First-principles data

Crystal, Symmetry, Case, expt., Theory, Volume [Å³/atom]
GdAgSe2, I4_1md, at 3 GPa, -, MACE-MPA-0 (machine-learned potential), 23.8
C6H9N5Pd, P-1, at 2 GPa, "C6H9N5Pd (P-1) at ambient pressure: volume = 10.02 Å³/atom (150 K, diffraction)", r²SCAN+D3(BJ), 8.8